First-principles data

demicheleite-(Cl) (bismuth thiochloride); MS2; calculated E_g: 2.18 eV; vs experimental value: band gap 1.89 eV (SbSI type)
Ca5(BO3)3F (Cm, No. 8), structure from r2SCAN relaxation; DD-RSH-CAM; calculated E_g: 8.36 eV
B1 magnesium monoxide; PBE+D3; calculated E_g: 4.77 eV; vs experimental value: band gap 7.7 eV (rock salt)
NaBa2Cu3S5 (C2/m, No. 12); RPBE; calculated E_g: 0.62 eV
stannite Cu2CdSnSe4 (I-42m); r2SCAN+D4; calculated E_g: 0.00 eV; vs experimental value: band gap 0.9 eV (stannite, 298 K)
rock-salt RbH (Fm-3m); vdW-DF-cx; calculated E_g: 2.97 eV; vs experimental value: optical gap 4.91 eV (at an unstated temperature, by optical transmission)
Ba4Ge3S9Cl2 (P63), on the r2SCAN+rVV10 structure; G0W0 from PBE; calculated E_g: 4.20 eV; vs experimental value: band gap 2.91 eV (hexagonal)
lithium zinc phosphide (LiZnP) (F-43m, No. 216), structure from r2SCAN relaxation; G0W0 from r2SCAN, plus r2SCAN's shift by spin-orbit coupling; calculated E_g: 2.07 eV; vs experimental value: band gap 2.04 eV (half-Heusler)
monoclinic chromic chloride, structure optimized with r2SCAN+rVV10+U; r2SCANh; calculated E_g: 3.50 eV; vs experimental value: optical gap 3.1 eV (monoclinic layered, optical transmission)
Sr2Bi2O5 (Pnma, No. 62); HSE; calculated E_g: 3.27 eV
PbFCl-type strontium chloride fluoride; PBE0; calculated E_g: 8.11 eV
iron(III) oxychloride (FeOCl) (Pmmn, No. 59), structure optimized with r2SCAN+rVV10+U; LC-ωPBE; calculated E_g: 8.10 eV; vs experimental value: band gap 1.9 eV
barite (barium sulphate); HSE; calculated E_g: 8.06 eV
Nd4InSbS9 (P43212, No. 96), structure from r2SCAN relaxation; HSE (remark: 4f levels left out); calculated E_g: 3.12 eV; vs experimental value: Nd4InSbS9 (tetragonal): band gap 2.12 eV
tetrapotassium hexaniobate (K4Nb6O17) (Pna21, No. 33), structure from r2SCAN relaxation; HSE; calculated E_g: 4.31 eV; vs experimental value: band gap 3.4 eV (layered structure)
palladium thiophosphate (Pd3P2S8) (P-3m1, No. 164), geometry optimized at the r²SCAN+rVV10 level; B3LYP; calculated E_g: 2.95 eV; vs experimental value: band gap 2.0 eV (trigonal layered kagome, single crystal, optical transmittance)